Simulation summary

r2SCAN run on Al2C (R-3m) finished: volume = 13.2 Å³ per atom
r2SCAN run on MnPt3 (I4/mmm) finished: volume = 15.0 Å³ per atom [observed: MnPt3 (Pm-3m): volume 14.80 Å³/atom (diffraction)]
r2SCAN run on As7Mo10 (P1), NSP calculation finished: volume = 17.4 Å³ per atom
r2SCANh run on AgAsOTh (P4/nmm) finished: volume = 18.3 Å³ per atom